First-principles data

1. Zr6AgAu (Pm-3): r2SCAN crystallographic density Dx 8.37 g/cm^3, E_compound − E_competing phases 34 meV atom⁻¹, cohesive energy of the solid 5.24 eV per atom, DOS(EF) 1.13 per eV per atom
2. LiAlSeBr2 (Cc): G0W0 with the Bethe-Salpeter equation (from r²SCAN) computed optical bandgap at the G0W0/BSE level 5.07 eV, lowest direct exciton energy (G0W0+BSE) 5.07 eV, computed exciton binding energy Eb accounted for in the optical band gap 0.73 eV
3. Tl2Pt3S4 (Immm): r²SCAN+rVV10 average volume per atom 20.6 Å3/atom
4. GdAl2 (P63/mmc): PBE, from the elastic constants vL (polycrystal) 5.15 km/s, polycrystalline transverse sound velocity 3.16 km/s, Debye characteristic temperature from elastic data 378 K [expt.: GdAl2 (Fd-3m): Debye temperature 406 K (from elastic constants, from measured elastic constants)]
5. In2W3O12 (indium(III) tungstate) (P2/c): r2SCAN crystallographic density Dx 7.66 g/cm^3, E_compound − E_competing phases 6 meV atom⁻¹, cohesive energy of the solid 5.86 eV per atom
6. wurtzite cuprous hydride: the RPA on formation and cohesion (on PBEsol's orbitals) ACFDT-RPA formation energy 0.14 eV per atom, atomisation energy per atom within the random phase approximation (RPA) 2.64 eV per atom [expt.: formation enthalpy 0.111 eV/atom (298 K)]
7. RaNiI6 (R-3m): r²SCAN+rVV10 largest site-resolved magnetic moment 0.82 Bohr magnetons, volume magnetization μ0M 0.01 T, abs((N_↑ − N_↓)/(N_↑ + N_↓)) at EF 44 %, min(E_non-FM) − EFM 7 meV per magnetic atom
8. Sr2CuMnO6 (Fm-3m): r2SCAN ΔHf -2.02 eV per atom
9. BiSI (I4/m): HSE06 computed min. direct gap 2.30 eV [expt.: BiSI (Pnma): smallest direct gap 1.63 eV (room-temperature photoluminescence peak)]
10. LiBaBr3 (Pnma): HSEsol ΔHf -2.16 eV per atom
11. Mg4NiS5 (P-3m1): HSE06 bandgap calculated with the HSE06 hybrid functional 2.79 eV
12. Sr2FeO3Br (I4mm): r²SCAN+U+rVV10 crystallographic density Dx 4.75 g/cm^3, E_compound − E_competing phases 63 meV atom⁻¹
13. CsLu3O5 (Cmcm): r²SCANh ΔHf -3.31 eV per atom
14. β-tetraphosphorus pentasulfide: r²SCAN+rVV10 average volume per atom 23.0 Å3/atom [expt.: volume 23.20 Å³/atom (diffraction)]
15. BaB2O4 (barium metaborate) (Aea2): HSE06 computed min. direct gap 6.55 eV
16. CsTaO3 (cesium metatantalate) (Pm-3m): r2SCAN average volume per atom 13.9 Å3/atom